Computed values

| compound | symmetry | case | expt. | theory | remark | result |
|---|---|---|---|---|---|---|
| NaAuPb | Fmmm | - | - | DFT-PBEsol | - | V/N 24 Å3/atom |
| Fe2Co | - | (001)-oriented slab, approximately 12 Å thick, {110} in cubic notation, with ruthenium replacing the outermost iron | - | PW91 | - | net spin moment 1.5 Bohr magnetons per atom |
| HfZrW4 | F-43m, cubic | point defect Mo_{Hf}, substituted fraction x = 1/4 | - | DFT-PBEsol | - | density of states within about 0.4 eV of the Fermi energy 0.507 states/eV per atom |
| MgZnO2 | P-4m2 | N substituting for O, 1 in 16 | - | DFT-PBE | - | net magnetic moment of the simulation cell (spin only) 1 μB; maximum spin magnetic moment on a single atom 0.478 μB |
| ScGe2SbS5 | P3m1, trigonal | 2D form, thickness 1 layer | - | rev-vdW-DF2 | - | cleavage energy 0.4 J m⁻² |
| Al3NPAs | P3m1, trigonal | - | - | PET-OMat-S (machine-learned potential) | - | heat of formation -0.5 eV per atom |
| PtPdSi2 | Pmc21, orthorhombic | - | - | DFT-PBEsol | - | wavenumber of the lowest-lying optical phonon at the Brillouin zone centre (negative if imaginary) 55.13 cm-1 |
| HfGeO4 | I41/a | - | a = 4.862, c = 10.497 Å | DFT-PBE | - | lattice parameter along the a axis 4.888 Å; unit-cell parameter c 10.59 Å; crystal density 8.269 g/cm³; mean NN distance 1.851 Å; average distance from Hf to its 8 nearest neighbors 2.203 Å |
| InSb2Ga6Al3P12 | C2, monoclinic | - | - | DFT-PBEsol | doubtful: the cell and its end members may not have kept one structure | energy relative to the composition-weighted average of InGa2AlP4 and SbGa2AlP4 in their Amm2 forms 18.70 meV/atom |
| hexagonal WC | P-6m2 | O substituting for C, under -1.5% of biaxial strain in the (0001) plane, 1 in 18 | - | DFT-PBEsol | - | substitution energy E_sub -1.8 eV |
| wurtzite AlAs | P63mc | (11-20) surface, 4.0 Å film | AlAs (F-43m): ionisation energy 6 eV | MS2 | - | VBM depth below vacuum 5.9 eV |
| SrSnP | P4/nmm, tetragonal | (110) surface, d_slab = 9.2 Å | - | DFT (LDA) | doubtful: it includes the strain energy of another functional's geometry | specific surface energy 0.5 J m⁻² |
| CuPt-ordered Ga2PAs | - | (11-20) surface, d_slab = 5.9 Å | bulk Ga2PAs (alloy, F-43m): band gap 2.0 eV (300 K) | HSE06@PBE | - | calculated E_gap 0.9 eV |
| InAlN2 | Pmc21, orthorhombic | (010) surface, d_slab = 17.4 Å | - | DFT-PBE | - | VBM depth below vacuum 5.1 eV |
| GeSi3C3Sn | P3m1 | - | - | DFT-PBE | - | heat of formation 0.5 eV per atom |
| Mn2Fe2Co | Cm, monoclinic | (010) surface, d_slab = 4.8 Å | - | vdW-DF-cx | doubtful | net spin moment 1.2 Bohr magnetons per atom |